Calculated properties

1. Sr2CuO2Br in R-3m, (11-20) surface, 8.0 Å film: HSE06 γ_surf 0.61 J/m2
2. YMn2B2 in I4/mmm, (100) surface, 5.1 Å film: r²SCAN (remark: doubtful) theoretical bandgap energy 0.00 eV
3. Ag5PdAl9 in R3: optB88-vdW average DOS within approximately ±0.4 eV of the Fermi level 0.291 states/eV per atom
4. ordered Mg0.5Zn0.5S0.5Se0.5 in #8: HSE06 mean Zn–neighbor distance (4 nearest neighbors) 2.432 Å
5. Zr2Co2Sn in #127, (100) slab, 10.6 Å film: MGGAC theoretical bandgap energy 0.00 eV
6. 1T-titanium(IV) sulfide: r²SCAN+D3(BJ) mean atomic volume 19.0 Å3/atom [expt.: volume 19.14 Å³/atom (diffraction)]
7. Ta2Mo2Si2BC5 in #8, close pair: PBEsol (remark: doubtful: the cells may differ in a second way, such as a distortion that only some of them made, so their differences needn't come from the stated change) defect pairing energy (negative when pairing is favourable) -6.455 eV
8. Sr4Cu4SOSe2F4 in I4mm: SevenNet-l3i5 (machine-learned potential) E_f -2.05 eV/atom
9. Pb2HfRuO6 in I4/m: PBEsol average DOS within approximately ±0.2 eV of the Fermi level 0.303 states/eV per atom, electron spin polarization in an energy window around E_F -89.43 %, largest on-site spin moment 1.150 μB
10. Sc2Zn3Al in P63/mmc: r²SCAN+D3(BJ) average DOS within approximately ±0.4 eV of the Fermi level 0.688 states/eV per atom
11. Cs2BaCd2Te4 in C2/m, (010) surface, 9.4 Å film: PBEsol+D3(BJ) EA 2.39 eV
12. Mg5Rh4Ga2 in #2, (001) slab, 22.4 Å film: PBEsol γ_surf 1.73 J/m2
13. AgAuPdSn in #216, (110) slab, 13.8 Å film: PBEsol average DOS within approximately ±0.2 eV of the Fermi level 0.353 states/eV per atom
14. barium gallate (BaGa2O4) in #40, neutral missing Ga atom (VGa), 42-atom cell, from the pure elements: r²SCAN formation enthalpy 8.64 eV
15. Mn2Ga2Sn in #164, (0001) slab, 5.0 Å film: vdW-DF-C09 (remark: doubtful: it includes the strain energy of another functional's geometry) γ_surf 1.61 J/m2
16. NaLiPb2S3 in #8: PBEsol (remark: doubtful) harmonic mean of the directional hole effective masses 1.524 m₀
17. Pd4AuIn in #12: PET-MAD-S 1.6 (machine-learned potential) VRH shear modulus G 42.84 GPa, E_VRH 116.9 GPa, ν_VRH 0.364, polycrystalline longitudinal sound velocity 3.974 km s⁻¹, polycrystalline shear wave velocity 1.838 km s⁻¹, θ_D from elastic constants 244.1 K
18. NiCo2Se4 in #141: r²SCAN+rVV10+SOC average DOS within approximately ±0.4 eV of the Fermi level 0.526 states/eV per atom
19. PbSnSe2 in P4/nmm, (001) surface, 12.1 Å film: PET-MAD-S 1.6 (machine-learned potential) γ_surf 0.17 J/m2
20. VCo3 in #166, (0001) slab, 19.9 Å film: PET-OMat-S (machine-learned potential) γ_surf 2.48 J/m2
21. PtCu in #26, (110) slab, 7.9 Å film: CHGNet 0.3.0 (machine-learned potential) γ_surf 1.26 J/m2
22. copper chromium disulfide (CuCrS2) in #160, (11-20) slab, 6.9 Å film: r²SCAN EA 4.97 eV
23. AlB6N7 in C2, neutral N vacancy (site 3 of 4), 56-atom cell: HSE06 mean radial shift ⟨Δr⟩ of the defect's first neighbours (negative if inward) 0.053 Å, largest host-atom relaxation distance 0.131 Å
24. Sc3RhAl3Si2 in #189, (10-10) slab, 5.7 Å film: r²SCAN mean NN distance 2.615 Å, slab thickness between the outermost nuclei 4.516 Å, shortest nearest-neighbor distance 2.562 Å